First-principles data

krypton (Kr) (space group #194), under 1 GPa pressure by PET-OMat-S+D3(BJ) (machine-learned potential) (remark: without LO-TO splitting) → maximum zone-center phonon frequency (no LO-TO splitting) 66 cm^-1
ordered Ge0.75Sn0.25O2 (space group #47) by PBEsol (remark: without LO-TO splitting) → maximum zone-center phonon frequency (no LO-TO splitting) 836 cm^-1
Ge2SSeTe2 (space group #44) by MACE-MPA-0 (machine-learned potential) (remark: doubtful: it relaxed to a cell whose proportions differ from the given one's by over 8%; without LO-TO splitting) → maximum zone-center phonon frequency (no LO-TO splitting) 224 cm^-1
4H-SiC (space group P63mc), started as P63mc by PET-OMAD-S (machine-learned potential) (remark: without LO-TO splitting) → maximum zone-center phonon frequency (no LO-TO splitting) 899 cm^-1; vs lab value: SiC (3C (zinc blende), F-43m): highest zone-centre phonon = 797.5 cm⁻¹ (292 K, FTIR reflectance)
Au2HgSiS3Te (space group Cm) by PBEsol (remark: doubtful: it relaxed to a cell whose proportions differ from the given one's by over 8%; without LO-TO splitting) → maximum zone-center phonon frequency (no LO-TO splitting) 496 cm^-1
MgK2H3F (space group #71), under 3 GPa pressure by PBEsol (remark: without LO-TO splitting) → maximum zone-center phonon frequency (no LO-TO splitting) 1398 cm^-1
ordered GaP0.75Sb0.25 (space group #38) by GFN1-xTB (tight binding) (remark: without LO-TO splitting) → maximum zone-center phonon frequency (no LO-TO splitting) 310 cm^-1
CsCl-type PdLi by r2SCAN (remark: without LO-TO splitting) → maximum zone-center phonon frequency (no LO-TO splitting) 377 cm^-1
InKO2 (space group #194) by LDA (remark: without LO-TO splitting) → maximum zone-center phonon frequency (no LO-TO splitting) 519 cm^-1
Ca4B2O6BrCl (space group P3m1) by r2SCAN (remark: without LO-TO splitting) → maximum zone-center phonon frequency (no LO-TO splitting) 1283 cm^-1
Sc4CaSrO8 (space group #216), +0.75% (110) biaxial strain by r2SCAN (remark: without LO-TO splitting) → maximum zone-center phonon frequency (no LO-TO splitting) 642 cm^-1
Al5P3As2 (space group Imm2) by PBEsol (remark: without LO-TO splitting) → maximum zone-center phonon frequency (no LO-TO splitting) 436 cm^-1
CrTi5 (space group #123) by PET-OMat-S (machine-learned potential) (remark: without LO-TO splitting) → maximum zone-center phonon frequency (no LO-TO splitting) 244 cm^-1
cadmium gallium telluride (CdGa2Te4) (space group #166) by LDA (remark: without LO-TO splitting) → maximum zone-center phonon frequency (no LO-TO splitting) 240 cm^-1; vs lab value: CdGa2Te4 (I-4): highest zone-centre phonon = 234 cm⁻¹ (Raman scattering)
SnHfO4 (space group #31) by PBEsol (remark: without LO-TO splitting) → maximum zone-center phonon frequency (no LO-TO splitting) 668 cm^-1
AlNiRuTi (space group #216) by r2SCAN (remark: without LO-TO splitting) → maximum zone-center phonon frequency (no LO-TO splitting) 328 cm^-1
CdZn2S2Se (space group C222), +0.5% biaxial strain in the (001) plane by HISS (remark: without LO-TO splitting) → maximum zone-center phonon frequency (no LO-TO splitting) 327 cm^-1
Bi2Sb2SSeTe4 (space group #8), +1% uniaxial deformation along [001] by rVV10 (remark: without LO-TO splitting) → maximum zone-center phonon frequency (no LO-TO splitting) 192 cm^-1
Zn2CdMgTeSe3 (space group #8), under +1.5% shear between [010] and [001] by PBEsol (remark: without LO-TO splitting) → maximum zone-center phonon frequency (no LO-TO splitting) 292 cm^-1
InNi5 (space group #189), at the lattice parameters of Cu5In by PBEsol (remark: without LO-TO splitting) → maximum zone-center phonon frequency (no LO-TO splitting) 237 cm^-1
SnHf2Sb3 (space group #115), +1.5% (100) biaxial strain by HSE06 (remark: without LO-TO splitting) → maximum zone-center phonon frequency (no LO-TO splitting) 197 cm^-1
HgPbSe2 (space group Cm), at 4 GPa by PBEsol (remark: without LO-TO splitting) → maximum zone-center phonon frequency (no LO-TO splitting) 230 cm^-1
V2MoC2 (space group #166) by PET-MAD-S 1.6 (machine-learned potential) (remark: without LO-TO splitting) → maximum zone-center phonon frequency (no LO-TO splitting) 665 cm^-1
zirconium monotelluride (ZrTe) (space group #187), +1.5% axial strain along [11-20] at fixed cross-section by PBEsol (remark: without LO-TO splitting) → maximum zone-center phonon frequency (no LO-TO splitting) 205 cm^-1
Al3Ga2P2Sb3 (space group #160), under 1.5 GPa pressure by r2SCAN (remark: without LO-TO splitting) → maximum zone-center phonon frequency (no LO-TO splitting) 392 cm^-1
aluminum (Al) (space group #63) by r2SCAN (remark: without LO-TO splitting) → maximum zone-center phonon frequency (no LO-TO splitting) 350 cm^-1
MgB2C2 (space group #58), under +5.4% shear between [010] and [001] by PBEsol (remark: without LO-TO splitting) → maximum zone-center phonon frequency (no LO-TO splitting) 1157 cm^-1
LiNO2 (space group Imm2) by PBEsol (remark: without LO-TO splitting) → maximum zone-center phonon frequency (no LO-TO splitting) 1359 cm^-1
cesium hexafluoroosmate(V) (CsOsF6) (space group #166), under +3.6% shear between [1-100] and [11-20] by LDA (remark: without LO-TO splitting) → maximum zone-center phonon frequency (no LO-TO splitting) 684 cm^-1
CaB2ZrS3O3 (space group #1) by PBEsol (remark: without LO-TO splitting) → maximum zone-center phonon frequency (no LO-TO splitting) 1246 cm^-1
NaLiK2S2 (space group C2) by PET-OMAD-S (machine-learned potential) (remark: without LO-TO splitting) → maximum zone-center phonon frequency (no LO-TO splitting) 551 cm^-1
ZnHg2CdTe4 (space group #115), -2% (110) biaxial strain by r2SCAN (remark: without LO-TO splitting) → maximum zone-center phonon frequency (no LO-TO splitting) 173 cm^-1